Formula  Symmetry  System  Functional  Result  observed
YTiNbIr2  I-4m2  Au substituting for Ir, 1 in 10  r2SCAN  DOS within ~0.4 eV of E_F 0.653 states/eV per atom  -
orthorhombic TlCuHfSe3  Cmcm, orthorhombic  -  r2SCAN  a-axis length 3.849 Å; b-axis length 14.70 Å; unit-cell edge length c 10.14 Å  a = 3.831, b = 14.409, c = 10.124 Å (single crystal, single-crystal X-ray diffraction, on the paper's own axes)